{"formula": "GeO2Sn", "sg": "P4/nmm, No. 129", "xc": "LDA", "remark": "without LO-TO splitting", "highest optical phonon frequency at Γ [cm^-1]": 550}
{"formula": "Mg4SeTe3", "sg": "P3m1", "xc": "PBEsol", "mass density [g/cm3]": 3.687, "average nearest-neighbor distance ⟨d_NN⟩ [Å]": 2.700, "length of lattice vector a [Å]": 4.476, "c lattice constant [Å]": 14.51, "⟨d⟩ from the Mg site to its 4 NNs [Å]": 2.737}
{"formula": "AlGaGe2Li2", "sg": "F-43m, No. 216", "xc": "PET-OMat-S (machine-learned potential)", "E_f [eV per atom]": -0.29}
{"formula": "BeTe", "sg": "F-43m", "xc": "revPBE", "remark": "doubtful; without LO-TO splitting", "highest optical phonon frequency at Γ [cm^-1]": 677, "observed": "BeTe (F-43m): highest zone-centre phonon = 461 cm⁻¹ (film, Raman scattering)"}